Calculated properties

| formula | space group | functional | remark | result | experimental value |
|---|---|---|---|---|---|
| Ru3RhCo5 | #42 | DFT-r2SCAN | - | mass density 10.50 g/cm^3; nearest-neighbor distance averaged over all atoms 2.515 Å; lattice constant a 3.608 Å; lattice constant b 11.07 Å; lattice parameter c 11.10 Å; mean nearest-neighbour (NN) distance of rhodium for a coordination number of 12 2.613 Å | - |
| RhCuNi2Pd2 | #107 | DFT-PBEsol | - | mass density 10.96 g/cm^3; nearest-neighbor distance averaged over all atoms 2.570 Å; lattice constant a 3.754 Å; lattice parameter c 21.36 Å; mean nearest-neighbour (NN) distance of nickel for a coordination number of 12 2.606 Å; mean nearest-neighbour (NN) distance of copper for a coordination number of 12 2.617 Å | - |
| NiAg7Au4In4 | #215 | DFT-r2SCAN | - | mass density 11.91 g/cm^3; nearest-neighbor distance averaged over all atoms 2.798 Å; lattice constant a 6.599 Å; mean nearest-neighbour (NN) distance of nickel for a coordination number of 8 2.744 Å; mean nearest-neighbour (NN) distance of silver for a coordination number of 8 2.875 Å | - |
| Sc4BiTeS2 | #47 | DFT-r2SCAN | - | mass density 5.362 g/cm^3; nearest-neighbor distance averaged over all atoms 2.812 Å; lattice constant a 3.989 Å; lattice constant b 5.647 Å; lattice parameter c 7.980 Å; mean nearest-neighbour (NN) distance of sulfur for a coordination number of 6 2.822 Å | - |
| K4NiPdTe4 | #12 | DFT-r2SCAN | - | mass density 4.306 g/cm^3; nearest-neighbor distance averaged over all atoms 2.951 Å; lattice constant a 11.03 Å; lattice constant b 7.910 Å; lattice parameter c 7.874 Å; conventional-cell β 110.9 deg | - |
| Zr6TiVN2 | #8 | DFT-r2SCAN | - | mass density 6.223 g/cm^3; nearest-neighbor distance averaged over all atoms 2.147 Å; lattice constant a 7.318 Å; lattice constant b 9.958 Å; lattice parameter c 6.033 Å; conventional-cell β 125.1 deg | - |
| ordered Mg0.5Zn0.5Mn2Se3 | #38 | DFT-r2SCAN | - | mass density 4.518 g/cm^3; nearest-neighbor distance averaged over all atoms 2.535 Å; lattice constant a 5.643 Å; lattice constant b 13.26 Å; lattice parameter c 7.692 Å; mean nearest-neighbour (NN) distance of manganese for a coordination number of 5 2.674 Å | - |
| HfTiVTa2C5 | Pm | DFT-r2SCAN | - | mass density 10.77 g/cm^3; nearest-neighbor distance averaged over all atoms 2.170 Å; lattice constant a 5.426 Å; lattice constant b 3.131 Å; lattice parameter c 12.83 Å; conventional-cell β 98.14 deg | - |
| La2Y3PdPt | #2 | DFT-PBEsol | - | mass density 7.429 g/cm^3; nearest-neighbor distance averaged over all atoms 2.900 Å; lattice constant a 6.528 Å; lattice constant b 7.404 Å; lattice parameter c 8.626 Å; mean nearest-neighbour (NN) distance of platinum for a coordination number of 7 2.930 Å | - |
| Ti2TaSi5Ge | #1 | DFT-r2SCAN | - | mass density 6.277 g/cm^3; nearest-neighbor distance averaged over all atoms 2.565 Å; lattice constant a 4.753 Å; lattice constant b 4.759 Å; lattice parameter c 6.600 Å; mean nearest-neighbour (NN) distance of germanium for a coordination number of 10 2.696 Å | - |
| Al2PN | #123 | DFT-r2SCAN | - | mass density 3.321 g/cm^3; nearest-neighbor distance averaged over all atoms 2.297 Å; mean nearest-neighbour (NN) distance of nitrogen for a coordination number of 6 2.313 Å; mean nearest-neighbour (NN) distance of phosphorus for a coordination number of 6 2.313 Å | - |
| Cu2NiAg3Al2 | Pm | DFT-r2SCAN | - | mass density 8.231 g/cm^3; nearest-neighbor distance averaged over all atoms 2.620 Å; mean nearest-neighbour (NN) distance of copper for a coordination number of 12 2.716 Å; mean nearest-neighbour (NN) distance of nickel for a coordination number of 12 2.711 Å | - |
| LuScNi2Ga4 | Amm2 | DFT-r2SCAN | - | mass density 8.113 g/cm^3; nearest-neighbor distance averaged over all atoms 2.514 Å; lattice constant a 6.470 Å; lattice constant b 4.038 Å; lattice parameter c 9.655 Å; mean nearest-neighbour (NN) distance of scandium for a coordination number of 13 2.977 Å | - |
| Li4Al2Ga2Te5Se3 | P1 | DFT-PBEsol | - | mass density 4.226 g/cm^3; nearest-neighbor distance averaged over all atoms 2.515 Å; lattice constant a 7.120 Å; lattice constant b 7.168 Å; lattice parameter c 8.729 Å; mean nearest-neighbour (NN) distance of tellurium for a coordination number of 4 2.672 Å | - |
| ordered Cd0.5Hg0.5Te0.75S0.25 | #1 | DFT-HSE06 | - | mass density 6.601 g/cm^3; nearest-neighbor distance averaged over all atoms 2.678 Å; mean nearest-neighbour (NN) distance of sulfur for a coordination number of 4 2.595 Å; mean nearest-neighbour (NN) distance of tellurium for a coordination number of 4 2.834 Å | - |
| MnInSn | #127 | DFT-PBEsol | - | mass density 8.330 g/cm^3; nearest-neighbor distance averaged over all atoms 2.706 Å; lattice constant a 6.520 Å; lattice parameter c 5.411 Å; mean nearest-neighbour (NN) distance of manganese for a coordination number of 10 2.749 Å | - |
| Hf2Zr3BN4 | C2/m | DFT-r2SCAN | - | mass density 9.409 g/cm^3; nearest-neighbor distance averaged over all atoms 2.275 Å; lattice constant a 10.34 Å; lattice constant b 4.598 Å; lattice parameter c 7.317 Å; conventional-cell β 134.9 deg | - |
| SrBi2HfS5O | #1 | DFT-r2SCAN | - | mass density 5.599 g/cm^3; nearest-neighbor distance averaged over all atoms 2.405 Å; lattice constant a 6.573 Å; lattice constant b 7.054 Å; lattice parameter c 7.295 Å; mean O NN distance 1.958 Å | - |
| TiIrGe | Pnma | DFT-r2SCAN | - | mass density 11.37 g/cm^3; nearest-neighbor distance averaged over all atoms 2.525 Å; lattice constant a 6.294 Å; lattice constant b 3.944 Å; lattice parameter c 7.361 Å; mean nearest-neighbour (NN) distance of germanium for a coordination number of 9 2.614 Å | a = 6.267, b = 3.944, c = 7.362 Å (polycrystal, 295 K, powder XRD, on the paper's own axes) |
| Zr3Sc5Fe2Co6 | #5 | DFT-r2SCAN | - | mass density 6.372 g/cm^3; nearest-neighbor distance averaged over all atoms 2.714 Å; lattice constant a 6.300 Å; lattice constant b 12.66 Å; lattice parameter c 6.299 Å; conventional-cell β 90.11 deg | - |
| In4Al4N2AsP5 | Imm2 | DFT-r2SCAN | - | mass density 4.222 g/cm^3; nearest-neighbor distance averaged over all atoms 2.225 Å; lattice constant a 7.689 Å; lattice constant b 7.809 Å; lattice parameter c 10.81 Å; mean nearest-neighbour (NN) distance of arsenic for a coordination number of 4 2.483 Å | - |
| Y2AlCoIr2 | #12 | DFT-r2SCAN | - | mass density 10.45 g/cm^3; nearest-neighbor distance averaged over all atoms 2.656 Å; lattice constant a 8.556 Å; lattice constant b 5.588 Å; lattice parameter c 5.015 Å; conventional-cell β 120.7 deg | - |
| Mg2In2La2PtLi | P1 | DFT-r2SCAN | - | mass density 6.579 g/cm^3; nearest-neighbor distance averaged over all atoms 2.806 Å; mean nearest-neighbour (NN) distance of magnesium for a coordination number of 12 3.236 Å; mean nearest-neighbour (NN) distance of indium for a coordination number of 12 3.235 Å | - |
| PdPt3Si8 | #12 | DFT-r2SCAN | - | mass density 7.953 g/cm^3; nearest-neighbor distance averaged over all atoms 2.394 Å; lattice constant a 11.31 Å; lattice constant b 5.613 Å; lattice parameter c 8.264 Å; conventional-cell β 133.2 deg | - |
| VCrFe10Pd4 | #65 | DFT-PBEsol | doubtful | mass density 9.310 g/cm^3; nearest-neighbor distance averaged over all atoms 2.478 Å; lattice constant a 5.397 Å; lattice constant b 13.31 Å; lattice parameter c 5.397 Å; mean nearest-neighbour (NN) distance of chromium for a coordination number of 12 2.515 Å | - |
| Mg4WTe3O16 | C2 | DFT-HSE06 | - | mass density 5.813 g/cm^3; nearest-neighbor distance averaged over all atoms 1.896 Å; lattice constant a 9.384 Å; lattice constant b 11.23 Å; lattice parameter c 6.695 Å; conventional-cell β 131.9 deg | - |
| ordered Hf2.5Ti0.5MoN4 | #10 | DFT-r2SCAN | - | mass density 11.77 g/cm^3; nearest-neighbor distance averaged over all atoms 2.202 Å; lattice constant a 5.478 Å; lattice constant b 3.152 Å; lattice parameter c 10.33 Å; conventional-cell β 100.2 deg | - |
| Mg2CdSc6In3 | #12 | DFT-r2SCAN | - | mass density 4.807 g/cm^3; nearest-neighbor distance averaged over all atoms 3.104 Å; lattice constant a 10.67 Å; lattice constant b 6.490 Å; lattice parameter c 7.760 Å; conventional-cell β 94.53 deg | - |
| ordered Cd0.2Hg0.8Se0.2Te0.8 | #1 | DFT-r2SCAN | - | mass density 7.297 g/cm^3; nearest-neighbor distance averaged over all atoms 2.762 Å; lattice constant a 6.499 Å; lattice constant b 7.951 Å; lattice parameter c 7.951 Å; mean nearest-neighbour (NN) distance of cadmium for a coordination number of 4 2.800 Å | - |
| Pt3Au2Cu2 | #2 | DFT-r2SCAN | - | mass density 17.59 g/cm^3; nearest-neighbor distance averaged over all atoms 2.659 Å; mean nearest-neighbour (NN) distance of gold for a coordination number of 12 2.795 Å | - |
| Si8P7N | #8 | DFT-HSE06 | - | mass density 2.479 g/cm^3; nearest-neighbor distance averaged over all atoms 2.106 Å; lattice constant a 11.30 Å; lattice constant b 6.898 Å; lattice parameter c 7.833 Å; conventional-cell β 91.62 deg | - |
| Cs3RbCd2Pb2 | Pm | DFT-HSE06 | - | mass density 4.870 g/cm^3; nearest-neighbor distance averaged over all atoms 3.464 Å; lattice constant a 7.413 Å; lattice constant b 7.080 Å; lattice parameter c 7.634 Å; conventional-cell β 107.0 deg | - |